Calculated properties

With PBE0, we obtain for double perovskite Sr2YTaO6 a theoretical bandgap energy of 6.28 eV. Experiment gives Sr2YTaO6 (P21/c) an optical gap of 4.7 eV (at room temperature, from the onset of optical absorption).
With r2SCAN+D4, we obtain for cubic Laves phase YAl2 a volume per atom of 20.0 Å^3/atom.
Calculations on orthorhombic SiP in No. 36 with GGA-PBE yield a theoretical lowest direct bandgap of 1.77 eV. In the lab, it shows a band gap of 1.71 eV.
With r2SCAN+D4, we obtain for Hg3Se2Br2 in No. 12 a volume per atom of 29.4 Å^3/atom. As measured, it has a volume of 28.79 Å³/atom (diffraction).
Calculations on diamond (C) with revPBE+D3 yield an a-axis length of 3.554 Å. When C (Fd-3m) is measured, a = 3.567 Å (diamond, natural diamond).
Calculations on orthorhombic LaInO3 in No. 62 with B3LYP yield a theoretical bandgap energy of 4.41 eV.
With SCAN, we obtain for zinc blende BeSe an a-axis length of 5.156 Å. In the lab, it shows a = 5.139 Å (sphalerite, 298 K).
Calculations on KSi2P3 in No. 15 with PBE0 yield a theoretical lowest direct bandgap of 2.47 eV.
With HSE06+D3, we obtain for SnNb2O6 in C2/c a volume per atom of 12.6 Å^3/atom. Measurements on SnNb2O6 (C2/c) find a volume of 12.87 Å³/atom (diffraction).
With vdW-DF-cx, we obtain for RbBiGeS4 in No. 14 an a-axis length of 6.542 Å, a unit cell dimension b of 6.746 Å, a lattice constant c of 17.877 Å and a lattice parameter β of 108.54 degrees.
With vdW-DF3-opt2, we obtain for FeBr2 in No. 164 a ΔH_f of -0.42 eV/atom. As measured, it has a formation enthalpy of -249.8 kJ/mol (298 K).
Calculations on rhombohedral Bi2Se3 in No. 166 with rVV10 yield a modulus of elasticity in shear (isotropic) of 21.3 GPa, an effective isotropic Young modulus Y of 53.7 GPa, an aggregate Poisson's ratio of 0.263, an elastic constant C11 of 80.8 GPa, an elastic constant C12 of 24.0 GPa and an elastic constant C13 of 24.6 GPa. Experiment gives Bi2Se3 (R-3m) a Young's modulus of 70 GPa (film, on c-plane sapphire, approximate, Berkovich nanoindentation).
With r²SCAN, we obtain for PrAlO3 in R-3c (on the r2SCAN+rVV10 structure) (remark: of the electrons alone, at long wavelengths) an optical refractive index of 2.07 and a birefringence Δn of 0.0203.
With revPBE+D3, we obtain for Ce3Pd3Bi4 in No. 220 a P-wave velocity of 3.62 km s⁻¹, a transverse sound velocity v_t of 1.94 km s⁻¹ and a Θ_D of 223 K.
With AM05, we obtain for D023 HfAl3 in I4/mmm a ΔH_f of -0.41 eV/atom. Experiment gives it a formation enthalpy of -148 kJ/mol (give or take 0.021, at 300 K, by direct drop calorimetry).
With r2SCAN+D3, we obtain for rock-salt LaSe in Fm-3m an a-axis length of 6.074 Å. Experiment gives it a = 6.044 Å (diffraction).
Calculations on Na2O2 in No. 189 with GGA-PBEsol yield a ΔH_f of -1.09 eV/atom. Experiment gives it a formation enthalpy of -510.9 kJ/mol (298 K).
Calculations on baryte (BaSO4) with RPBE (remark: from a calculation that gave no moduli) yield an elastic constant C11 of 65.0 GPa, an elastic constant C12 of 30.2 GPa, an elastic constant C13 of 29.9 GPa, an elastic constant C33 of 70.5 GPa, an elastic constant C44 of -1.3 GPa and an elastic constant C66 of 11.6 GPa.
With RPA, we obtain for CuAu-I-type MnPt (on the r2SCAN structure) a cohesion energy of 4.75 eV/atom.
With PBEsol, Reuss's bound, as under hydrostatic pressure, we obtain for KAl3(SO4)2(OH)6 in R-3m a B_0 of 55 GPa.
With HSE, we obtain for YbP in Fm-3m a ΔH_f of -1.16 eV/atom.
With HSEsol, we obtain for MgAl2O4 spinel in No. 227 a volume per atom of 9.3 Å^3/atom. Measurements on it find a volume of 9.45 Å³/atom (diffraction).
Calculations on spinel CdIn2S4 with revTPSS yield an a-axis length of 10.934 Å. In the lab, it shows a = 10.854 Å (powder X-ray diffraction).
With revPBE+D3, we obtain for BaTm2ZnO5 in No. 62 a volume per atom of 13.4 Å^3/atom. Experiment gives BaTm2ZnO5 (Pnma) a volume of 13.57 Å³/atom (diffraction).
Calculations on cubic Rb2S with PBE+D3 yield a theoretical lowest direct bandgap of 2.47 eV.
With B3LYP, we obtain for chalcopyrite CdSnAs2 in I-42d a B_0 of 48 GPa.
With r2SCAN+D3, we obtain for SrIn2O4 in No. 62 a ΔH_f of -2.30 eV/atom.
With PBE0, we obtain for A15 Nb3Ge a ΔH_f of -0.40 eV/atom.
Calculations on MoF5 in No. 12 with MS2 yield a m_spin(Mo) of 0.46 μB.
Calculations on claudetite (As2O3) in No. 14 with B3LYP (remark: it relaxed far from the starting structure) yield a volume per atom of 26.1 Å^3/atom. Experimentally, it has a volume of 15.41 Å³/atom (diffraction).
Calculations on AlI3 in No. 14 with r2SCAN-L yield a volume per atom of 44.3 Å^3/atom. When it is measured, the volume is 41.17 Å³/atom (diffraction).
With B3LYP, we obtain for Na2Zn3(SeO3)4 in No. 15 (on the r2SCAN structure) a theoretical lowest direct bandgap of 5.60 eV.